Computed values

HSE06@PBE gives GeSnO4 [Cmmm] (-1.5% uniaxial strain along [010]) a theoretical lowest direct bandgap of 2.842 eV.
PBE0 gives La3Si2N3O4 [Immm, No. 71] a theoretical lowest direct bandgap of 3.333 eV.
Experimentally, unstrained SiO2 (P42/mnm) has an optical gap of 8.75 eV (single crystal, 290 K, optical absorption threshold). PBE0@PBE gives SiO2 [P6222] (+2% uniaxial strain along [11-20], other dimensions held) a theoretical lowest direct bandgap of 8.257 eV.
Measurements on Mg0.5Zn0.5O (alloy, P63mc) find a band gap of 4.5 eV (film). HSE06@PBE gives ordered Mg0.5Zn0.5O [P3m1, No. 156] ((0001)-plane biaxial strain: -2.25%, cell clamped out of plane) a theoretical lowest direct bandgap of 3.722 eV.
Experimentally, MgSe (zincblende, F-43m) has a band gap of 4.0 eV. DFT (PBE) predicts that rocksalt MgSe has a theoretical lowest direct bandgap of 2.366 eV.
As measured, unstrained Cu2ZnSnSe4 (I-4) has a band gap of 1.0 eV. HSE06 hybrid DFT gives stannite Cu2ZnSnSe4 ((001)-plane biaxial strain: +1.6%, cell clamped out of plane) a theoretical lowest direct bandgap of 0.511 eV.
PBE0@PBE predicts that W4Se7Te [P3m1] (-3% biaxial strain in the (0001) plane) has a theoretical lowest direct bandgap of 2.226 eV.
HSE06 hybrid DFT gives CuAlPt2F12 [P-1, No. 2] a theoretical lowest direct bandgap of 1.540 eV.
HSE06@PBE predicts that a two-dimensional crystal of GeSb2Te4 (in-plane uniaxial ε = -0.5%, ⊥ shortest lattice translation) has a theoretical lowest direct bandgap of 0.821 eV.
HSE06@PBE predicts that InGaAlAs3 [Imm2, No. 44] has a theoretical lowest direct bandgap of 1.209 eV.
HSE06 hybrid DFT gives Al6P3As2Sb [Cm, No. 8] a theoretical lowest direct bandgap of 1.562 eV.
DFT (PBE) predicts that SnWO5 [I4mm, No. 107] has a theoretical lowest direct bandgap of 2.108 eV.